Calculated properties

[MACE-MPA-0 (machine-learned potential)] 2H-Ge: bulk modulus = 77 GPa; vs experiment: Ge (diamond, Fd-3m): bulk modulus 77.2 GPa (298 K)
[PBEsol+U] PbCrO3 (Pm-3m) (remark: not the ground state): bulk modulus = 185 GPa; vs experiment: bulk modulus 60 GPa (powder, 300 K, synchrotron X-ray diffraction in a diamond-anvil cell with neon)
[SevenNet-l3i5 (machine-learned potential)] orthorhombic InCdAg₂ (#25): bulk modulus = 60 GPa
[SevenNet-l3i5 (machine-learned potential)] Na3K2F5 (R-3m): bulk modulus = 35 GPa
[PET-OMat-S+D3(BJ) (machine-learned potential)] Lu2ZnS4 (Fd-3m), on the lattice of Lu2CdS4: bulk modulus = 51 GPa
[DFT-PBE] trigonal SnMgAs₂ (#156): bulk modulus = 43 GPa
[CHGNet 0.3.0 (machine-learned potential)] tetragonal Hg₂SSe (#115), at the lattice parameters of Cd₂SSe: bulk modulus = 53 GPa
[MACE-MPA-0 (machine-learned potential)] tetragonal RuTiPb₂O₆ (#123): bulk modulus = 177 GPa
[PET-MAD-S 1.6 (machine-learned potential)] tetragonal Hg₃S₂Se (#119), at the lattice parameters of Cd₃S₂Se: bulk modulus = 60 GPa
[SevenNet-l3i5 (machine-learned potential)] ZnGa2Se2Te2 (C2): bulk modulus = 32 GPa
[PET-OMAD-S (machine-learned potential)] cubic PbSe (#225), at the lattice parameters of BaSe: bulk modulus = 16 GPa; vs experiment: unstrained PbSe (phase not stated): bulk modulus 54.1 GPa (298 K, adiabatic)
[PET-OMat-S (machine-learned potential)] tetragonal VWNbSi₆ (#107): bulk modulus = 178 GPa